{"formula": "Mo3Ru4Ti intermetallic", "sg": "I4/mmm", "xc": "HSE06", "calculated VBM–CBM gap [eV]": 0.0}
{"formula": "Ga3Al3Sb2PAs3", "sg": "Cm", "case": "+3% uniaxial strain along [100], other dimensions held", "xc": "PBEsol", "calculated VBM–CBM gap [eV]": 0.8}
{"formula": "Mg2ZnAs2", "sg": "Ibam", "case": "+3% uniaxial strain along [001], other dimensions held", "xc": "LDA", "calculated VBM–CBM gap [eV]": 0.0}
{"formula": "MnNi5Cu2 intermetallic", "sg": "I4/mmm", "case": "at 12 GPa", "xc": "r2SCAN-L", "calculated VBM–CBM gap [eV]": 0.0}
{"formula": "Ba4Pt intermetallic", "sg": "Pm-3m", "case": "+1.5% biaxial strain in the (001) plane", "xc": "HISS", "calculated VBM–CBM gap [eV]": 0.0}
{"formula": "zinc-blende magnesium telluride", "case": "-0.5% biaxial strain in the (110) plane", "xc": "GW (G0W0 from PBE)", "calculated VBM–CBM gap [eV]": 3.7, "lab value": "unstrained MgTe (zincblende, F-43m): band gap 3.4 eV (direct, low temperature)"}
{"formula": "Hf2TiCrN4 (hafnium titanium chromium nitride)", "sg": "Pmm2", "case": "-0.8% biaxial strain in the (100) plane", "xc": "HSE06", "calculated VBM–CBM gap [eV]": 0.0}
{"formula": "C8H2Cl4O4", "sg": "C2/m", "case": "at 1.5 GPa", "xc": "DD-r2SCANH", "calculated VBM–CBM gap [eV]": 5.9}
{"formula": "HfAu4Hg", "sg": "C2/m", "xc": "LDA", "calculated VBM–CBM gap [eV]": 0.0}
{"formula": "BeCdHgTe3", "sg": "Cm", "xc": "TASK", "calculated VBM–CBM gap [eV]": 1.7}
{"formula": "Rh5InAl4", "sg": "P4/mmm", "xc": "HSE06", "calculated VBM–CBM gap [eV]": 0.0}
{"formula": "cadmium aluminate", "sg": "Imma", "case": "+4.5% biaxial strain in the (001) plane", "xc": "MS1", "calculated VBM–CBM gap [eV]": 2.2}
{"formula": "CaSnO2 (calcium tin oxide)", "sg": "Pmmn", "xc": "r2SCAN+rVV10", "calculated VBM–CBM gap [eV]": 0.7}
{"formula": "BiSbTe2Se2", "sg": "Cm", "case": "at 0.5 GPa", "xc": "PBEsol", "remark": "doubtful: the gap is so narrow that the bands may be crossed or inverted", "calculated VBM–CBM gap [eV]": 0.0}
{"formula": "K2ZrTaO6 (potassium zirconium tantalum oxide)", "sg": "Fm-3m", "case": "+2.25% biaxial strain in the (001) plane, other dimensions held", "xc": "PBEsol", "calculated VBM–CBM gap [eV]": 0.0}
{"formula": "RuNi3Ge2Si2", "sg": "Amm2", "case": "+1% uniaxial strain along [010]", "xc": "r2SCAN", "calculated VBM–CBM gap [eV]": 0.0}
{"formula": "C16H22N2O4S", "sg": "P1", "xc": "rVV10", "calculated VBM–CBM gap [eV]": 1.9}
{"formula": "KInBiH (potassium indium bismuth hydride)", "sg": "P3m1", "xc": "r2SCANh", "calculated VBM–CBM gap [eV]": 0.8}
{"formula": "C14H14B2N2O12Pt", "sg": "P-1", "case": "at 6 GPa", "xc": "HSE06+D3(BJ)", "calculated VBM–CBM gap [eV]": 2.5}
{"formula": "C6H18N8O6S2", "sg": "P-1", "case": "-3.6% biaxial strain in the (001) plane, other dimensions held", "xc": "HSEsol", "calculated VBM–CBM gap [eV]": 4.1}
{"formula": "dichromium boride", "sg": "Fddd", "case": "+4.5% uniaxial strain along [100]", "xc": "HSE06", "calculated VBM–CBM gap [eV]": 0.0, "lab value": "unstrained Cr2B (Fddd): band gap 0 eV (a metal, no gap)"}
{"formula": "Tl2BiSbO8", "sg": "Immm", "xc": "HSE06", "calculated VBM–CBM gap [eV]": 0.2}
{"formula": "Nb10Ga7 intermetallic", "sg": "P-31m", "xc": "PBEsol", "calculated VBM–CBM gap [eV]": 0.0}
{"formula": "Co5Al4Pb intermetallic", "sg": "P4/mmm", "xc": "HISS", "calculated VBM–CBM gap [eV]": 0.0}